Simulation summary

We ran r2SCAN+D3(BJ) on trigonal Tl2Al2SSe3 in P3m1 and found that its average volume per atom is 26.9 A^3/atom. We ran PBEsol on the (101) surface plane of CuAl2-type iron digermanide (7.5 Å film) (remark: not the ground state) and found that its calculated energy gap is 0.00 eV. Experimentally, bulk FeGe2 (I4/mcm) has a band gap of 0 eV (metallic, no gap). When tetragonal Ti-Ta-Co compound TiTaCo6 in P4/mmm is calculated with MS2, the average DOS within approximately ±0.4 eV of the Fermi level is 0.593 states/eV per atom. When orthorhombic CsRbS3 (cesium rubidium sulfide) in Cmc2_1 is calculated with PBE, the calculated energy gap is 1.36 eV. When a neutral boron interstitial defect (B_i) in half-Heusler YNiBi (24-atom cell) is calculated with r²SCAN (remark: doubtful: the moment doesn't fit the electron count, so bands are partly filled on this k-mesh), the net μ_spin per cell is 0.536 μB and the maximum local spin moment is 0.128 μB. We ran LDA on monoclinic Hf2TiC3 (hafnium titanium carbide) in P2/m (remark: doubtful: it includes the strain energy of another functional's geometry) and found that its formation enthalpy is -0.93 eV per atom. We ran optB88-vdW on the (010) surface of Nb2AsP in Imm2 (5.1 Å film) and found that its surface energy σ is 2.58 J/m^2. We ran r2SCAN+rVV10 on aluminum-site germanium (Ge_Al) (site 3 of 5) in triclinic GaAl5As4Sb2 in P1 (1 in 10) (remark: doubtful: it includes the strain energy of another functional's geometry) and found that its substitution energy is 1.87 eV. When La2YNbO7 in Ama2 is calculated with r²SCAN, the crystallographic density Dx is 6.049 g/cm³, the average nearest-neighbor distance is 2.119 angstrom, the unit-cell edge length a is 7.712 angstrom, the cell parameter along the b axis is 7.502 angstrom, the c lattice constant is 10.85 angstrom and the mean La–neighbor distance (7 nearest neighbors) is 2.524 angstrom. When trigonal K-Pb compound K2Pb7 in P-3m1 is calculated with r²SCAN, the average DOS within approximately ±0.4 eV of the Fermi level is 0.481 states/eV per atom. When a (11-20)-oriented film of ZnSiPAs (about 8 Å thick (on the ordered crystal's own axes), with Bi for the outermost As) is calculated with optB86b-vdW, the valence band maximum below the vacuum level is 4.28 eV. When B20 NiSi in P213 is calculated with rSCAN, the average DOS within approximately ±0.4 eV of the Fermi level is 0.331 states/eV per atom.